Computed values

Task: estimate the HSE result for KIn₂F₇ (Cmmm).
Answer: calculated VBM–CBM gap 6.19 eV

Q: What does MS1 give for CdZnS2 (P-4m2) (+0.8% uniaxial strain along [001])?
A: The strain energy Es is 0.172 meV/atom and the tension-positive uniaxial stress is 0.405 GPa.

Task: estimate the GGA-PBEsol result for MgSn5 (Cmmm).
Answer: calculated VBM–CBM gap 0.00 eV

Q: What does PET-OMat-S (machine-learned potential) give for Nb₂Co₂GaSb (I-42d)?
A: The bulk modulus B0 is 163 GPa.

Q: What does MGGAC give for TiCrC2 (R3m) (on the lattice of TiMoC2)?
A: The density of states within about 0.2 eV of the Fermi energy is 0.096 states/eV per atom.

Task: estimate the BEEF-vdW result for CsRbNa₄Cu₂S₄ (Cmmm).
Answer: me* 0.38 m₀

Q: What does optB88-vdW give for CaLa₂ZrO₆ (R-3)?
A: The calculated Eg^dir is 4.239 eV.

Task: estimate the LDA result for TlMgInI₂Br₄ (C2).
Answer: calculated VBM–CBM gap 1.75 eV

Task: estimate the HSE result for RuPt (Pmma).
Answer: E_form 0.15 eV atom⁻¹

Q: What does optB86b-vdW give for Ti2Ga (I4/mmm)?
A: The average volume per atom is 16.0 Å³ per atom.
Experimentally, Ti2Ga (P63/mmc) has a volume of 16.15 Å³/atom (diffraction).

Q: What does rVV10 give for rhombohedral Sb₂Te₃ (+1.6% uniaxial strain along [1-100])?
A: The average volume per atom is 34.3 Å³ per atom.
Experimentally, unstrained Sb2Te3 (R-3m) has a volume of 31.24 Å³/atom (diffraction).

Task: estimate the GGA-PBEsol result for Fr₃CsBr₄F₄ (Amm2).
Answer: E_form -1.86 eV atom⁻¹

Task: estimate the TPSS result for Al₃NPAs (P3m1) (at 16 GPa).
Answer: calculated VBM–CBM gap 0.00 eV

Task: estimate the PET-OMAD-S (machine-learned potential) result for Nb₂TaMo₃ (Cmm2).
Answer: E_form -0.03 eV atom⁻¹

Q: What does GGA-PBEsol give for Pb2ScNbO6 (R-3)?
A: The lowest optical phonon frequency at Γ (imaginary shown as negative) is -72.20 cm^-1, the average ε∞ is 7.080, the orientationally averaged refractive index in the long-wavelength limit is 2.661 and the birefringence Δn (ne − no) is -0.022.

Task: estimate the HSEsol result for MgLaCu2Al (I-4m2).
Answer: lowest optical phonon frequency at Γ (imaginary shown as negative) 106.5 cm^-1

Task: estimate the WC result for NaLaSe₂ (P-3m1).
Answer: calculated VBM–CBM gap 2.00 eV

Q: What does AM05 give for PdTe2 (P-3m1) (-2.25% uniaxial strain along [0001], other dimensions held)?
A: The density of states within about 0.2 eV of the Fermi energy is 0.491 states/eV per atom, the ⟨vF⟩ is 6.942 10⁵ m/s, the strain energy Es is 3.376 meV/atom and the tension-positive uniaxial stress is -1.951 GPa.

Q: What does HSE give for MoNiSn (P6₃/mmc)?
A: The calculated VBM–CBM gap is 0.00 eV.

Q: What does GGA-PBEsol give for ZnSe (+2.25% shear strain between [110] and [001])?
A: The strain energy Es is 1.410 meV/atom and the shear stress τ is 0.892 GPa.

Q: What does HSE give for beta-cristobalite SiO2 (I-42d) (+4.5% biaxial strain in the (100) plane) (remark: doubtful)?
A: The calculated VBM–CBM gap is 6.99 eV.
Experiment gives unstrained SiO2 (amorphous) a band gap of 8.9 eV (approximate).

Q: What does LDA give for MgTiNiCu (F-43m)?
A: The density of states within about 0.2 eV of the Fermi energy is 0.843 states/eV per atom and the ⟨vF⟩ is 3.188 10⁵ m/s.

Task: estimate the GGA-PBEsol result for InGaAl2Sb4 (P-42m).
Answer: stiffness matrix element C13 38.13 GPa, stiffness matrix element C33 74.72 GPa, stiffness matrix element C44 34.62 GPa, ν_VRH 0.273, empirical Vickers hardness estimate 4.092 GPa and polycrystalline longitudinal elastic wave velocity vl 4.174 km/s

Task: estimate the HSEsol result for ZrSi₃CGe₃ (Pmm2) (remark: without LO-TO splitting).
Answer: maximum zone-center phonon frequency (no LO-TO splitting) 724 cm^-1

Q: What does PBE0 give for GaSi₂HS (P3m1)?
A: The calculated Eg^dir is 2.633 eV.

Task: estimate the GGA-PBEsol result for In₄C₂SSe (I-4) (remark: without LO-TO splitting).
Answer: maximum zone-center phonon frequency (no LO-TO splitting) 617 cm^-1

Q: What does LDA give for Mg3S2Se (R3m) (remark: doubtful: the cell isn't fully relaxed)?
A: The average volume per atom is 23.5 Å³ per atom.

Task: estimate the GGA-PBEsol result for CsBrI₂ (R-3m).
Answer: average volume per atom 43.1 Å³ per atom

Task: estimate the r²SCAN result for InGa₂AlAs₄ (Amm2).
Answer: highest phonon frequency at q = 0 for the cell used in the calculation 353.0 cm^-1

Q: What does MACE-MPA-0 (machine-learned potential) give for Sn6S5Se (P-3m1)?
A: The E_form is -0.41 eV atom⁻¹.

Q: What does r²SCAN give for In₄GaN₅ (R-3m)?
A: The lowest optical phonon frequency at Γ (imaginary shown as negative) is 72.82 cm^-1.

Task: estimate the PET-OMat-S (machine-learned potential) result for Cu₂ZnPbS₂Se₂ (Fmm2) (remark: without LO-TO splitting).
Answer: maximum zone-center phonon frequency (no LO-TO splitting) 277 cm^-1